DFT results

Task: estimate the DFT (PBE) result for the (010) surface of HfTiN2 (C2/m) (7.7 Å film).
Answer: average DOS within approximately ±0.2 eV of the Fermi level 0.539 states/eV per atom

Task: estimate the r2SCAN meta-GGA result for the (11-20) surface plane of ScCu2N2I (P-6m2) (8.1-Å-thick slab).
Answer: mean nearest-neighbour (NN) spacing 2.100 Å, geometric slab thickness excluding atomic radii 8.083 Å and closest atom–atom distance 1.915 Å

Task: estimate the PBE0 result for P substituting for C in a sheet of C (3.12% P).
Answer: calculated maximum gap around the Fermi energy 1.422 eV, calculated energy of the lowest unoccupied state relative to the highest occupied state 1.422 eV, total spin magnetic moment of the cell 1 Bohr magnetons and largest local magnetic moment (spin contribution) 0.076 Bohr magnetons

Task: estimate the HSE06@PBE result for the (100) surface of HfSnO4 (P-421m) (4.8 Å film).
Answer: calculated Eg 3.89 eV

Task: estimate the rSCAN result for the (110) surface of MoNi (P4/mmm) (9.2 Å film).
Answer: E_vac − EF 4.40 eV

Task: estimate the DFT (PBE) result for LaY3N4 (Pm-3m).
Answer: ρ 6.065 g/cm³, mean nearest-neighbour (NN) spacing 2.509 Å, cell parameter a 5.018 Å, avg. distance from La to its 6 NNs 2.509 Å and avg. distance from Y to its 6 NNs 2.509 Å

Task: estimate the PET-OMat-S (machine-learned potential) result for a sheet of InGaSeTe (R3m) (1 layer) (remark: doubtful: it includes the strain energy of another functional's geometry).
Answer: heat of formation -0.43 eV per atom

Task: estimate the PBE+D3(BJ) result for the (11-20) surface plane of Ga2CS (R3m) (8.8-Å-thick slab) (remark: doubtful: it includes the strain energy of another functional's geometry).
Answer: surface formation energy 1.22 J/m^2

Task: estimate the DFT (PBE) result for ordered NaTa0.5Nb0.5O3 (Fm-3m).
Answer: modulus of rigidity (Hill average) 107.6 GPa, polycrystalline Young's modulus (Hill) 271.1 GPa, second-order elastic constant C11 420.6 GPa, second-order elastic constant C12 71.89 GPa, second-order elastic constant C44 77.08 GPa and largest normal-mode wavenumber at the simulation cell's Brillouin-zone center 928.4 cm-1

Q: What does PBE+D3(BJ) give for a sheet of Bi2Te2Se (R-3m) (1 layer)?
A: The VBM depth below vacuum is 5.34 eV.

Q: What does vdW-DF-cx give for ZrSnSe4 (C2/m) (remark: doubtful: it includes the strain energy of another functional's geometry)?
A: The heat of formation is -0.81 eV per atom.

Q: What does PET-OMat-S (machine-learned potential) give for Ni3Ga4 (C2/m)?
A: The average volume per atom is 14.6 A^3/atom.
When Ni3Ga4 (Ia-3d) is measured, the volume is 13.27 Å³/atom (diffraction).

Task: estimate the DFT (PBEsol) result for the (001) surface plane of epsilon-Ti2N (7.5-Å-thick slab).
Answer: surface formation energy 3.01 J/m^2

Task: estimate the HSE06@PBE result for the (010) surface of K2NaAlAs2 (Ibam) (22.7 Å film).
Answer: calculated lowest direct bandgap 1.576 eV

Q: What does r2SCAN meta-GGA give for PdSn4 (Ccce)?
A: The ρ is 7.978 g/cm³, the mean nearest-neighbour (NN) spacing is 2.800 Å, the cell parameter a is 6.483 Å, the b lattice parameter is 11.67 Å, the c is 6.398 Å and the avg. distance from Pd to its 8 NNs is 2.808 Å.
When it is measured, a = 6.442, b = 11.445, c = 6.389 Å (on the paper's own axes).

Task: estimate the DFT (PBEsol) result for YAuTi2O6 (Pmn2_1).
Answer: average volume per atom 11.7 A^3/atom

Q: What does r2SCAN meta-GGA give for Ta3Hf2C5 (I4/mmm)?
A: The cell parameter a is 3.205 Å and the c is 22.62 Å.

Q: What does r2SCAN+rVV10 give for ordered Cs0.5Rb0.5NiCl3 (P-6m2)?
A: The net magnetization is 0.40 μB per atom.

Task: estimate the r2SCAN meta-GGA result for SrAu2O4 (I4_1/a).
Answer: cell parameter a 6.219 Å and c 10.21 Å
Experiment gives it a = 6.182, c = 10.17 Å (diffraction).

Task: estimate the DFT (PBE) result for the V(O)⁰ defect (next to 4 Ga) in ScGa3O6 (P-3m1) (30-site supercell, all Δμ = 0 relative to the elemental phases).
Answer: formation energy 4.32 eV

Task: estimate the PBE+D3(BJ) result for the (10-10) surface plane of cadmoselite (CdSe) (18.6-Å-thick slab).
Answer: electron affinity χ 4.55 eV
Measurements on CdSe (P63mc) find an electron affinity of 4.87 eV (photoemission ionisation energy minus band gap).

Q: What does DFT (PBEsol) give for the Se(Br) defect in Ru2PS2Br (P2_1) (1 in every 4 substituted) (remark: doubtful: it includes the strain energy of another functional's geometry)?
A: The substitution energy E_sub is -0.19 eV.

Q: What does PET-MAD-S 1.6+D3(BJ) (machine-learned potential) give for a sheet of MoAsF (R3m) (layer count 2)?
A: The energy of cleavage is 0.57 J/m^2.

Task: estimate the r2SCAN meta-GGA result for the As(Si) defect (site 1 of 2) in 6R-CaSi2 (R-3m) (1 in every 16 substituted).
Answer: average DOS within approximately ±0.4 eV of the Fermi level 0.185 states/eV per atom

Task: estimate the DFT (PBEsol) result for a neutral N vacancy (next to 3 Ti and 3 Zr) in ZrTiN2 (R-3m) (32-atom cell).
Answer: average outward displacement of the defect's nearest neighbors 0.067 Å and greatest distance moved by any host atom 0.099 Å

Task: estimate the DFT (PBEsol) result for a neutral Zn vacancy in MgZnO2 (R-3m) (under -1.5% of biaxial strain in the (0001) plane ({111} on the underlying cubic axes), 28-atom cell) (remark: doubtful: the moment doesn't fit the electron count, so bands are partly filled on this k-mesh).
Answer: total spin magnetic moment of the cell 1.741 Bohr magnetons and largest local magnetic moment (spin contribution) 0.123 Bohr magnetons

Q: What does DFT (PBE) give for W3Au5 (Im-3m)?
A: The ρ is 18.56 g/cm³, the mean nearest-neighbour (NN) spacing is 2.815 Å, the cell parameter a is 6.502 Å, the avg. distance from W to its 8 NNs is 2.815 Å and the avg. distance from Au to its 8 NNs is 2.815 Å.

Task: estimate the DFT-LDA result for PbSnSeTe (R3m).
Answer: average volume per atom 28.7 A^3/atom

Task: estimate the HSE06 hybrid DFT result for the (010) surface plane of ordered Mg0.5Cd0.25Zn0.25O (Cm) (6.7-Å-thick slab).
Answer: VBM depth below vacuum 6.77 eV

Task: estimate the r2SCAN meta-GGA result for a sheet of ZrS2 (P-3m1) (layer count 3).
Answer: electron affinity χ 5.41 eV

Q: What does r2SCAN meta-GGA give for the V(Pd)⁰ defect (site 1 of 3) in Y3Pd4 (R-3) (28 atoms per supercell)?
A: The average DOS within approximately ±0.4 eV of the Fermi level is 0.543 states/eV per atom.

Q: What does DFT (PBE) give for the (11-20) surface plane of NdY (R-3m) (3.6-Å-thick slab) (remark: not the ground state)?
A: The mean nearest-neighbour (NN) spacing is 3.556 Å, the geometric slab thickness excluding atomic radii is 2.043 Å and the closest atom–atom distance is 3.488 Å.